Calculated properties

Ni4Pt in C2/m was studied in PBE, where its a equals 4.524 Å, its unit-cell parameter b equals 2.613 Å, its c lattice constant equals 10.40 Å, its ρ equals 11.73 g/cc, its mean nearest-neighbor separation equals 2.499 Å and its mean interatomic distance between platinum and its 12 nearest neighbouring atoms equals 2.642 Å.
Within r2SCAN+D3(BJ), Cl substituting for Se in HfSSe in P-6m2 (1 in 8) is found to have an a of 3.563 Å, a c lattice constant of 12.66 Å, a mean distance between the dopant and its 3 nearest neighbours of 2.666 Å and a change in cell volume per atom of -1.460 %.
Ge substituting for P in CdP2 in I4122 (1 in 16) was studied in r2SCAN, where its a equals 7.782 Å, its c lattice constant equals 4.496 Å, its mean distance between the dopant and its 2 nearest neighbours equals 2.359 Å and its change in cell volume per atom equals 1.022 %.
Within PBE+D3(BJ), In3GaSe3S in Pm is found to have an a of 6.813 Å, a unit-cell parameter b of 3.927 Å, a c lattice constant of 8.467 Å, a ρ of 5.203 g/cc, a mean nearest-neighbor separation of 2.542 Å and a lattice angle β of the conventional cell of 105.7 degrees.
Within PBEsol, a nitrogen atom occupying a carbon lattice site (N_C) (next to 4 Ta and 2 Zr) in Ta4ZrC5 in I4/m (1 in 15) is found to have an a of 7.087 Å, a c lattice constant of 4.473 Å, a mean distance between the dopant and its 6 nearest neighbours of 2.276 Å and a change in cell volume per atom of -0.249 %.
A zinc atom occupying a silicon lattice site (Zn_Si) in WGeSi in P4/mmm (12.5% Zn) was studied in PBEsol, where its a equals 3.251 Å, its c lattice constant equals 8.067 Å, its mean distance between the dopant and its 10 nearest neighbours equals 2.665 Å and its change in cell volume per atom equals 0.469 %.
Al4GaAs5 in Imm2 was studied in LDA, where its a equals 3.991 Å, its unit-cell parameter b equals 19.94 Å and its c lattice constant equals 5.634 Å.
In experiments on ZnMn (Pm-3m), a = 3.07 Å (diffraction). Within PBEsol, ZnMn in Pm-3m is found to have an a of 2.941 Å, a ρ of 7.852 g/cc, a mean nearest-neighbor separation of 2.547 Å and a shortest nearest-neighbor distance of 2.547 Å.
Within PBE, FeCoPtNi in R3m is found to have an a of 2.630 Å, a c lattice constant of 25.32 Å, a ρ of 12.10 g/cc, a mean nearest-neighbor separation of 2.529 Å, a mean interatomic distance between cobalt and its 12 nearest neighbouring atoms of 2.609 Å and a mean interatomic distance between platinum and its 12 nearest neighbouring atoms of 2.665 Å.
Experimentally, Ba2ZnWO6 (Fm-3m) has a = 8.118 Å (diffraction). Ba2ZnWO6 in Fm-3m was studied in r2SCAN, where its a equals 8.138 Å.
When SrH2 (Pnma) is measured, a = 6.361, b = 3.857, c = 7.303 Å (293 K, diffraction, on the paper's own axes) and the density is 3.26 g/cm³ (orthorhombic). cotunnite-type strontium hydride in Pnma was studied in r2SCAN, where its a equals 6.349 Å, its unit-cell parameter b equals 3.843 Å, its c lattice constant equals 7.305 Å, its ρ equals 3.341 g/cc, its mean nearest-neighbor separation equals 2.474 Å and its shortest nearest-neighbor distance equals 2.419 Å.
Within PBE, ZnBa3P2S in P4/mmm is found to have an a of 4.659 Å, a c lattice constant of 10.91 Å, a ρ of 4.007 g/cc, a mean nearest-neighbor separation of 2.745 Å and a shortest nearest-neighbor distance of 2.217 Å.